DFT results

Pd₂₁Ge₈ [I4₁/a] / RPBE (remark: +2.23 eV and +2.44 eV on other faces) / adsorption energy of O less that of CO by RPBE: 2.45 eV
L12 Pt₃In [Pm3̄m] / r2SCAN with the RPA's correction / mean energy of a set of vacancies with the RPA's correction: 1.47 eV
spinel CdCr2O4 [Fd-3m], (100) surface / r2SCAN+U (remark: with the H2O split) / adsorption energy of H2O on a metal or metalloid ion: -1.26 eV / adsorption energy of H2O on a metal or metalloid ion less that of NH3: 0.02 eV
ScPtSi₂ (301) surface [Pnma] / DFT (r2SCAN) / surface energy: 1.6 J/m²
KV₃O₈ [P2₁/m] / DFT (r2SCAN) / calculated band gap: 2.3 eV; vs experimental value: band gap 1.91 eV (powder, diffuse reflectance)
HfTi₆Sn₄ [P6₃/mmc] / DFT (r2SCAN) / shear modulus: 67 GPa / Young's modulus: 167 GPa
Ba₂TaN₃ [C2/c] / DD-RSH-CAM with spin-orbit coupling / calculated excess of the least direct gap over the band gap by DD-RSH-CAM: 0.01 eV
SrSiF₆ [R3̄m] / r2SCAN+rVV10 / density: 4.17 g/cm³ / energy above competing phases: -131 meV/atom / cohesive energy: 5.37 eV/atom
Sc₇CrHf₁₆N₁₆ [Fmmm] / DFT (r2SCAN) / shear modulus: 109 GPa / Young's modulus: 271 GPa
TbNiZn [P6̄2m] / DFT (r2SCAN) / formation energy: -0.4 eV per atom
Sr₃Ga₂O₆ [P2₁] / r2SCAN+rVV10, averaged at 300 K / mean hole mass: 15.79 mₑ
antiperovskite K₃OBr / DFT (r2SCAN) / magnetic moment: 0.0 μB per atom
Y₃Mg (202̄1) surface [P6₃/mmc] / DFT (r2SCAN) / work function: 3.3 eV
Mg₈Cd₁₅SnS₂₄ [P1] / r2SCANh / magnetic moment: 0.0 μB per atom
Co3ZnN [Pm-3m] / DFT (r2SCAN) / magnetic moment: 0.7 μB per atom
Ra₃GeO₅ (101) surface [I4/mcm] / DFT (r2SCAN) / ionization energy: 4.0 eV
BaHo2FeS5 [I4/mcm], (112) surface / RPBE / adsorption energy of CO by RPBE: -0.64 eV
BaIn₂Te₂S₂ [Cccm] / r2SCAN+rVV10 / density: 4.87 g/cm³ / energy above competing phases: 47 meV/atom / cohesive energy: 3.75 eV/atom
La₄AuTe₃ [Pm3̄m] / r2SCAN+rVV10 / magnetic moment: 0.0 μB per atom
Na₃SrTa₄O₁₂ [Amm2] / DFT (r2SCAN) / formation energy: -3.0 eV per atom
Ti₂CN [P4/mmm], dilute solid solution of nickel / DFT (r2SCAN) / heat of solution of Ni: 2.47 eV / heat of solution of Ni at saturation: 2.52 eV / change of volume by one atom of Ni: 7.6 Å³
Y2Zr3Si4 [P41212] / r2SCAN+rVV10 / formation energy: -1.0 eV per atom
Sr3Pd4P4 [Pmmm] / DFT (r2SCAN) / formation energy: -1.0 eV per atom
AgZnInSe3 [Cm], neutral Ag vacancy, Ag-rich / r2SCAN+rVV10 / formation energy: 0.5 eV
YSc₂O₄ (023) surface [Cmcm] / r2SCAN+rVV10 / surface energy: 1.5 J/m²
Sr₂Pd₂Sb (311̄) surface [C2/c] / DFT (r2SCAN) / surface energy: 0.7 J/m²
Hg2SnGeAs4 [I-4] / r2SCAN+rVV10 / elongation of the equilibrium shape: 1.01 / flatness of the equilibrium shape: 1 / share of the equilibrium shape on its main form of face: 25 % / mean surface energy of the equilibrium shape: 0.607 J/m² / formation energy of a 5 nm particle: 0.113 eV per atom / sphericity of the equilibrium shape: 0.97
Hf₂CN [R3̄m] / OFR2 / density: 13.28 g/cm³ / states at Fermi level: 0.23 per eV per atom
I₃Br (001) surface [P1̄] / r2SCAN+rVV10 / ionization energy: 6.2 eV
Zn2Sn2Sb3As [C2], (31-1) surface / r2SCAN+rVV10 / surface energy: 0.6 J/m²
In₂Te₅ [C2/m] / r2SCAN+rVV10 / formation energy: -0.3 eV per atom; vs experimental value: In2Te5 (phase not stated): formation enthalpy -175.3 kJ/mol (298.15 K)
LaMgCu₂ [P6₃/mmc] / DFT (r2SCAN) / bulk modulus: 58 GPa